C16H23N3O6 (P1): calculated and measured properties

Volume
- calculated, r2SCAN+rVV10: 8.38 Å³/atom
- lab: 8.83 Å³/atom (120 K, diffraction)